{"formula": "BaSrYNbO6", "sg": "F-43m", "xc": "r2SCAN", "V/N [Å3/atom]": 15}
{"formula": "V9O17", "sg": "P-1, triclinic", "xc": "r2SCAN+U", "calculated band gap [eV]": 0.1}
{"formula": "(01-12)-oriented Sn3BaS4 surface", "sg": "R-3m, rhombohedral", "xc": "r2SCAN+rVV10", "surface energy γ [J/m²]": 0.3}
{"formula": "Na2BeF4", "sg": "P21/c", "xc": "HSE06", "calculated minimum direct energy gap [eV]": 9.21}
{"formula": "beta-silver gallium oxide", "xc": "r2SCAN+rVV10", "V/N [Å3/atom]": 13, "measured": "volume 13.59 Å³/atom (293 K, diffraction)"}
{"formula": "SbSiTe3", "sg": "R-3, rhombohedral", "xc": "AFQMC on cohesion (against r2SCAN+rVV10)", "cohesive energy correction ΔE_coh from AFQMC [eV/atom]": -0.09}
{"formula": "LiCu2TaSe4", "sg": "P-42m", "xc": "HSE06", "calculated minimum direct energy gap [eV]": 2.80}
{"formula": "AgNa2P", "sg": "Cmcm, orthorhombic", "xc": "HSE06", "calculated minimum direct energy gap [eV]": 1.31}
{"formula": "rock-salt neodymium monotelluride", "case": "spin-unpolarized", "xc": "r2SCAN", "ρ_calc [g/cc]": 7.02, "D(EF) [per eV per atom]": 0.561, "measured": "NdTe (cubic, Fm-3m): density 7.4 g/cm³ (theoretical density)"}
{"formula": "anti-bixbyite calcium nitride", "xc": "GW (G₀W₀@r2SCAN)", "calculated band gap [eV]": 2.2, "measured": "band gap 1.55 eV (α, anti-bixbyite)"}
{"formula": "GaAlN2", "sg": "Pmc21", "xc": "r2SCAN", "V/N [Å3/atom]": 11}
{"formula": "RuIn3", "sg": "P42/mnm", "xc": "r2SCAN", "formation energy from the elements [eV/atom]": -0.2}
{"formula": "Rh2SmGe2", "sg": "I4/mmm, tetragonal", "xc": "PBEsol+DMFT at 600 K with a fixed double counting", "remark": "4f levels left out", "percentage of magnetic-ion-derived states at the poorer edge of the DMFT gap Eg, reported as 0 if Eg is zero or set by a wide band [%]": 0.00}
{"formula": "pyrite-type MgSe2", "sg": "Pa-3", "xc": "r2SCAN+rVV10", "V/N [Å3/atom]": 22}
{"formula": "ScAuS2", "sg": "R-3m, rhombohedral", "xc": "the RPA on formation and cohesion (on r2SCAN's orbitals)", "atomisation energy per atom within the random phase approximation (RPA) [eV/atom]": 4.51, "formation energy from exact exchange plus RPA correlation (EXX+RPA) [eV/atom]": -1.338}
{"formula": "MnO2 (manganese dioxide)", "sg": "I4/m, tetragonal", "xc": "HSE06", "net spin moment [μB/atom]": 0.0}
{"formula": "Li4Mn3O8", "sg": "R-3m", "xc": "r2SCAN+U", "V/N [Å3/atom]": 9}
{"formula": "Be2SnGeP4", "sg": "I-4", "case": "(001) surface", "xc": "r2SCAN", "remark": "may be polar", "surface energy γ [J/m²]": 1.1}
{"formula": "Bi4SiTe7", "sg": "P-3m1", "xc": "rev-vdW-DF2", "V/N [Å3/atom]": 33}
{"formula": "Ni8BaAs4", "sg": "I4/m, tetragonal", "xc": "r2SCAN", "calculated band gap [eV]": 0.0}
{"formula": "ScMg2SbO6", "sg": "R3, rhombohedral", "xc": "HSE06", "calculated minimum direct energy gap [eV]": 5.79}
{"formula": "In4GeS4", "sg": "Pa-3", "xc": "r2SCAN", "net spin moment [μB/atom]": 0.0}
{"formula": "CaPbTi2O6", "sg": "R3", "xc": "r2SCAN", "V/N [Å3/atom]": 12}
{"formula": "Ba3S4I2", "sg": "C2/m, monoclinic", "xc": "r2SCAN+rVV10", "net spin moment [μB/atom]": 0.0}